DFT (r2SCAN) run on Nb5VC3 [P31m] finished: incompressibility = 230 GPa
DFT (r2SCAN) run on CeThN2 [R-3m] finished: D_calc = 9.80 g/cc, decomposition energy ΔEd (compound minus competing phases) = 12 meV atom⁻¹, crystal binding energy relative to isolated atoms = 6.60 eV atom⁻¹, Fermi-level density of states = 0.59 per eV per atom
r²SCAN+rVV10 run on Cs6TlPb5Br18 [P-1], (10-2)-oriented surface finished: specific surface energy = 0.28 J m⁻²
DFT (r2SCAN) run on Ba3Bi2Zn2Sc2O5 [I4/mmm] finished: calculated min. direct gap = 0.11 eV
DFT (r2SCAN) run on Na5SrGeSb5(PO4)12 [P2/m] finished: decomposition energy ΔEd (compound minus competing phases) = 8 meV atom⁻¹
r²SCAN+rVV10 run on Ba8Ag2SnTe5 [I4/mmm], point defect V_Ag^×, Ag-rich growth conditions finished: defect formation energy = -0.02 eV
DFT (r2SCAN) run on NiPtP6 [C2/m] finished: D_calc = 5.73 g/cc, decomposition energy ΔEd (compound minus competing phases) = 69 meV atom⁻¹, crystal binding energy relative to isolated atoms = 4.23 eV atom⁻¹, Fermi-level density of states = 0.32 per eV per atom
DFT (r2SCAN) run on Mn2Pt6B [Fm-3m] finished: D_calc = 16.35 g/cc, decomposition energy ΔEd (compound minus competing phases) = -30 meV atom⁻¹, crystal binding energy relative to isolated atoms = 5.73 eV atom⁻¹, Fermi-level density of states = 0.41 per eV per atom
r²SCAN+rVV10 run on BaSrBiInS5 [Cmc21], (112) surface finished: specific surface energy = 0.73 J m⁻²
DFT (r2SCAN) run on Ba2CeRuO6 [Fm-3m] finished: incompressibility = 149 GPa
a learned potential, on slabs that it relaxed and DFT didn't run on AlB2-type CrB2 finished: area-weighted surface energy of the Wulff shape (MLIP-relaxed slabs, no DFT relaxation) = 2.06 J m⁻², relative area of the predominant {hkl} family on the equilibrium crystal shape (ECS), from MLIP-optimized slabs without DFT reoptimization = 82 %, flatness of the Wulff polyhedron based on surface slabs relaxed only with a machine-learned force field = 1.09, elongation of the Wulff construction from slabs optimized with a machine learning interatomic potential but not with DFT = 1, Wulff shape sphericity (MLIP-relaxed slabs, no DFT relaxation) = 0.89
DFT (r2SCAN) run on YBiV2O8 [I-4m2] finished: incompressibility = 131 GPa
DFT (r2SCAN) run on HoScB4 [P6/mmm], (10-11)-oriented surface finished: work function φ = 3.39 eV
r²SCAN+rVV10 run on AgScTe2 [P3m1] finished: ΔHf = -0.88 eV atom⁻¹
DFT (r2SCAN) run on Mg3Ag5 [Cmmm] finished: mean atomic volume = 17.8 A^3/atom
BEEF-vdW run on Ir2Zn2B [Immm] finished: mean atomic volume = 13.9 A^3/atom [experiment: Ir2Zn2B (Cmcm): volume 12.73 Å³/atom (diffraction)]
r²SCAN+D4 run on GaTiTe3Cl [P-3m1], (0001)-oriented surface finished: work function φ = 6.80 eV
DFT (r2SCAN) run on TaW2Co2NiB3 [Pnma] finished: modulus of rigidity (G) = 203 GPa, elastic modulus (E) = 507 GPa
r²SCAN+rVV10 run on Sr3Zn3Te2O12 [Ia-3d] finished: D_calc = 5.72 g/cc, decomposition energy ΔEd (compound minus competing phases) = -23 meV atom⁻¹, crystal binding energy relative to isolated atoms = 4.64 eV atom⁻¹
DFT (r2SCAN) run on LuPt7 [Fm-3m] finished: ΔHf = -0.54 eV atom⁻¹
DFT (r2SCAN) run on BiVO4 [P3212] finished: D_calc = 5.20 g/cc, crystal binding energy relative to isolated atoms = 5.08 eV atom⁻¹ [experiment: BiVO4 (pucherite, Pbcn): density 6.69 g/cm³]
DFT (r2SCAN) run on CsTi2O4F [Pna21] finished: self-trapping energy EST for electrons = 0.78 eV, separation between the self-trapped electron level and the bottom of the conduction band = 1.77 eV, EST (electron localised on a metal or metalloid) = 0.78 eV
DFT (r2SCAN) run on In6WO12 [R-3] finished: D_calc = 7.55 g/cc, decomposition energy ΔEd (compound minus competing phases) = 7 meV atom⁻¹, crystal binding energy relative to isolated atoms = 4.89 eV atom⁻¹
DFT (r2SCAN) run on PaV2Si2C [P4/mmm] finished: net spin moment = 0.00 μ_B/atom